Pd6SbTe2 [I4mm, No. 107], at p = 7.5 GPa / r2SCAN / average volume per atom: 18.0 A^3/atom
C6H22F4N2Sn [P-1, No. 2] / r2SCAN+D3(BJ) (remark: doubtful) / average volume per atom: 8.5 A^3/atom
SnPtO4 [Cmmm, No. 65], biaxially strained by -1.5% in the (100) plane / mBEEF / average volume per atom: 11.2 A^3/atom
Mo4GaTe4Se4 [F-43m, No. 216], biaxially strained by +0.75% in the (001) plane / PBEsol / average volume per atom: 23.0 A^3/atom; vs experimental value: unstrained Mo4GaTe4Se4 (F-43m): volume 23.03 Å³/atom (diffraction)